First-principles data

Task: estimate the LDA result for orthorhombic nickel germanide (Pnma, no. 62) (under +6.75% shear between [010] and [001]).
Answer: ⟨dNN⟩ 2.304 Å, d_min(Ni–first shell) 2.304 Å and distance from nickel to the furthest atom in its first coordination sphere 2.894 Å

Q: What does HSE06@PBE give for β-tridymite silica (P63/mmc, no. 194) (uniaxial strain ε = +1.6% along [0001])?
A: The calculated smallest valence-to-conduction band gap at the same k-point is 7.078 eV.
As measured, unstrained SiO2 (P42/mnm) has an optical gap of 8.75 eV (single crystal, 290 K, optical absorption threshold).